Simulation summary

Q: What does r2SCAN meta-GGA give for cubic MnV3N4 in #221 (remark: the magnetic order is undecided)?
A: The net moment is 0.00 μB per atom.

Q: What does r2SCAN meta-GGA give for Li2Fe11Pd3N4 in C2/m?
A: The net moment is 1.58 μB per atom.

Task: estimate the r2SCAN meta-GGA result for monoclinic VMo2C2 in #8.
Answer: net moment 0.00 μB per atom

Task: estimate the r2SCANh result for CaLu2HfO6 in Pc.
Answer: net moment 0.00 μB per atom

Q: What does HSE06 hybrid DFT give for tetragonal Mg3CrS4 in #140?
A: The net moment is 0.00 μB per atom.

Task: estimate the r2SCAN meta-GGA result for NaNbO3 in Im-3.
Answer: net moment 0.00 μB per atom

Task: estimate the r2SCAN+rVV10 result for orthorhombic Sr2YS3 in #71.
Answer: net moment 0.00 μB per atom

Task: estimate the r2SCAN+rVV10 result for Cu2O3 in Fdd2.
Answer: net moment 0.00 μB per atom

Q: What does r2SCAN meta-GGA give for orthorhombic K3WN3 in #63?
A: The net moment is 0.00 μB per atom.

Task: estimate the r2SCAN+rVV10 result for CsKH2 in P4/nmm.
Answer: net moment 0.00 μB per atom

Q: What does r2SCAN+U give for monoclinic Li2Mn3GaO8 in #12?
A: The net moment is 0.00 μB per atom.

Q: What does r2SCAN+U give for Sr3Mn2O8 in R-3m?
A: The net moment is 0.00 μB per atom.

Q: What does r2SCAN meta-GGA give for hexagonal HfNF in #194?
A: The net moment is 0.00 μB per atom.

Task: estimate the r2SCAN+rVV10 result for orthorhombic ScPuS3 in #62.
Answer: net moment 1.00 μB per atom

Task: estimate the DFT (PBE) result for AgAsS2 in P21.
Answer: net moment 0.00 μB per atom

Task: estimate the r2SCAN meta-GGA result for orthorhombic GdF3 (remark: the magnetic order is undecided).
Answer: net moment 1.75 μB per atom
Experiment gives it a saturation moment per atom of 1.75 μB (powder, 2 K, VSM magnetometry).